Simulation summary

[vdW-DF-C09] AgBrCl in P21/m, +2% axial strain in the [010] direction: mean density of states in a window of roughly ±0.2 eV centred on EF = 0.814 states/eV per atom, strain energy per atom = 1.431 meV per atom, uniaxial stress σ (positive in tension) = 0.713 GPa
[DFT-r2SCAN] NbPt3 in Pm-3m, (001)-plane biaxial strain: +1%: lowest zone-center optical phonon frequency (negative if imaginary) = 93.30 cm⁻¹
[r2SCAN+SOC] Hg2Zn3SSe4 in R3m (remark: doubtful: the gap is so narrow that the bands may be inverted): conduction-band effective mass = 0.05 m₀
[DFT (LDA)] MgMnPt4Au2N2 in I4/mmm (remark: not the ground state): mean density of states in a window of roughly ±0.2 eV centred on EF = 0.391 states/eV per atom, spin polarization around the Fermi energy = -3.11 %, maximum local spin moment = 3.381 Bohr magnetons
[PET-OMAD-S (machine-learned potential)] Ba2AuO2I in R-3m (remark: without LO-TO splitting): highest phonon wavenumber at q = 0 (without LO–TO splitting) = 565 cm⁻¹
[DFT-PBEsol] HgZn3SSe3 in Cm (remark: without LO-TO splitting): highest phonon wavenumber at q = 0 (without LO–TO splitting) = 296 cm⁻¹
[DFT-PBEsol] thortveitite-type Sc2Ge2O7 in C2/m, +1.5% biaxial strain in the (100) plane (remark: without LO-TO splitting): highest phonon wavenumber at q = 0 (without LO–TO splitting) = 983 cm⁻¹
[DFT-r2SCAN] cesium lead bromide in R-3c, (0001)-plane biaxial strain: +3%: average volume per atom = 41.8 Å3/atom; vs measured: unstrained CsPbBr3 (Pnma): volume = 39.66 Å³/atom (293 K, diffraction)
[DFT-PBEsol] Al3As2Sb in P3m1: theoretical band gap = 0.68 eV
[DFT-PBEsol] gallium niobate in Cmcm (remark: doubtful): conduction-band effective mass = 0.78 m₀
[DFT-PBEsol] pentacopper silicide in P-62m: average volume per atom = 11.4 Å3/atom
[DFT-HSE06] zinc sulfide in P3m1, (10-10)-plane biaxial strain: +2%: theoretical band gap = 3.07 eV; vs measured: unstrained ZnS (phase not stated): band gap = 3.7 eV (bulk)
[DFT-r2SCAN] Cu2Si in R-3m: e-ph resistivity at 300 K (I ∥ ab) = 9.576 uOhm cm, ρph(300 K) along c = 13.13 uOhm cm, electron-phonon coupling constant λ = 0.433, electron mean free path at 300 K = 9.865 nm
[DFT-PBEsol] Al3NP2 in P-4m2, +3% axial strain in the [001] direction: average volume per atom = 16.6 Å3/atom
[DFT (LDA)] LiAu2ZnAl in P3m1: mean density of states in a window of roughly ±0.2 eV centred on EF = 0.289 states/eV per atom
[DFT (LDA)] TiCuGa2 in C2/m: mean density of states in a window of roughly ±0.4 eV centred on EF = 0.429 states/eV per atom
[HISS+SOC] Ag2Al2SSe3 in C2: theoretical smallest direct gap = 2.970 eV
[DFT-r2SCAN] Hf3CP2 in Immm: average volume per atom = 16.1 Å3/atom
[DFT-PBEsol] VRh in P2/m, +1% biaxial strain in the (001) plane: lowest zone-center optical phonon frequency (negative if imaginary) = 115.9 cm⁻¹
[DFT (LDA)] indium vanadate-III: average volume per atom = 13.0 Å3/atom; vs measured: volume = 13.53 Å³/atom (diffraction)
[DFT-PBEsol] BiInS2 in R3m: hole effective mass (harmonic mean over directions) = 0.224 m₀, G_VRH = 14.93 GPa, Hill-averaged Young's modulus = 39.15 GPa, C11 = 60.30 GPa, C12 = 26.04 GPa
[DFT-r2SCAN] Zr2InN in P63/mmc, (11-20)-plane biaxial strain: +1%: theoretical band gap = 0.00 eV
[DFT-PBEsol] Ba4SeSH4 in Cmmm: average volume per atom = 22.5 Å3/atom
[rSCAN] HfAgGe in P-6m2 (remark: doubtful: it includes the strain energy of another functional's geometry): formation energy per atom = -0.18 eV per atom